Computed values

Within PET-OMat-S (machine-learned potential), LaMn2Si2(101) [I4/mmm, No. 139] (7.4 Å film) is found to have a surface energy of 1.53 J/m^2.

CaZn2Sb2(11-20) [P-3m1, No. 164] (6.6 Å film) was studied in PBEsol, where its average distance from each atom to its closest neighbor equals 2.740 Å, its extent of the slab's atomic coordinates along the surface normal equals 4.860 Å and its separation of the closest pair of atoms equals 2.632 Å.

CoNiSi2(001) [P2_1, No. 4] (13.3 Å film) was studied in PBEsol, where its density of states within about 0.2 eV of the Fermi energy equals 0.475 states/eV per atom.

Within PBE, a neutral vacant N site (site 2 of 4) in InYSc2N4 [Pmm2, No. 25] (32-atom cell, from the pure elements) is found to have an E_f of 2.02 eV.

When the (0001) surface of Co (P63/mmc) is measured, the work function is 5.1 eV (hcp, (0001) face, 300 K, photoemission). hcp Co(0001) (5.9 Å film) was studied in PBEsol, where its E_vac − EF equals 5.16 eV.

Within PBEsol, a Sn atom occupying a Ta lattice site in TaNbC2 [P3m1, No. 156] (1 in 9) is found to have a density of states within about 0.4 eV of the Fermi energy of 0.611 states/eV per atom.

Within PBE, Ga8PN7 [Fm-3m, No. 225] (remark: doubtful: the cell and its end members may not have kept one structure) is found to have a mixing energy relative to GaN and GaP in the Fm-3m structure of 179.1 meV per atom.

Bi4SeS4Te [Cm, No. 8] was studied in LDA, where its harmonic mean of the directional hole effective masses equals 0.230 m_e.

InGaAl2N4 [P-42m, No. 111] was studied in LDA, where its computed widest DOS gap near the Fermi level EF equals 1.951 eV and its computed energy gap between occupied and unoccupied states equals 1.951 eV.

TiGeO4 [Immm, No. 71] was studied in LDA, where its average nearest-neighbor distance around Ge (CN = 4) equals 1.839 Å.

A neutral Cu interstitial defect in In5P4As [Cm, No. 8] (30-atom cell) was studied in PBEsol, where its largest displacement of a host atom equals 0.095 Å.

A neutral C interstitial defect in FeCoNi [I4mm, No. 107] (27-atom cell, from the pure elements) was studied in PBE (remark: doubtful), where its E_f equals 0.56 eV.

Within PBE+D3(BJ), Pt2SSe3 [P3m1] is found to have a lattice parameter along the a axis of 3.723 Å and a c-axis length of 9.541 Å.

Within PBEsol, HfTiSi4(110) [F222, No. 22] (8.5 Å film) is found to have a density of states within about 0.2 eV of the Fermi energy of 0.633 states/eV per atom.

HfZr5Au2Ag(100) [Fmm2, No. 42] (9.2 Å film) was studied in PBEsol, where its surface energy equals 1.86 J/m^2.

Within RPBE, Pt2GeSi [Pmma, No. 51] (remark: doubtful: it includes the strain energy of another functional's geometry) is found to have a formation energy per atom of -0.45 eV per atom.

Experimentally, Ga2O3 (C2/m) has a formation enthalpy of -1089.1 kJ/mol (monoclinic, 298 K). Within PBE, monoclinic Ga2O3 (remark: doubtful: it includes the strain energy of another functional's geometry) is found to have a formation energy per atom of -1.83 eV per atom.

AgCu4Al5 [Cm, No. 8] was studied in EAM (force field) (remark: doubtful: it relaxed to a cell whose proportions differ from the given one's by over 8%), where its volume per atom equals 15.8 Å³/atom.

In experiments on WSSe (alloy, P63/mmc), the optical gap is 1.77 eV (1 layer, micro-photoluminescence peak). Within PBE+D3(BJ), WSSe [C2/m, No. 12] is found to have a computed direct gap Eg,dir of 1.358 eV.

Within PBE, the (100) surface of SiGe [Pmma] (7.9 Å film, hydrogen-capped) is found to have an excess energy per unit surface area vs. the bulk and free H2 molecules of 0.230 J/m^2.

Measurements on undoped CuCrSnS4 (cubic, Fd-3m) find a band gap of 0.9 eV. Within HSE06, a Ga atom occupying a Sn lattice site in CuCrSnS4 [Imma, No. 74] (1 in 4) is found to have a computed widest DOS gap near the Fermi level EF of 1.020 eV and a computed energy gap between occupied and unoccupied states of 0.000 eV.

Within PBE, reidite-type HfSiO4(001) (7.9 Å film) is found to have a surface energy of 0.89 J/m^2.

When ZnO (P63mc) is measured, the volume is 11.90 Å³/atom (293 K, diffraction). Within PBE+D3, B1 ZnO is found to have a volume per atom of 10.0 Å³/atom.

InGaAl2P4(11-20) [P3m1, No. 156] (5.9 Å film) was studied in PBE, where its computed direct gap Eg,dir equals 1.239 eV.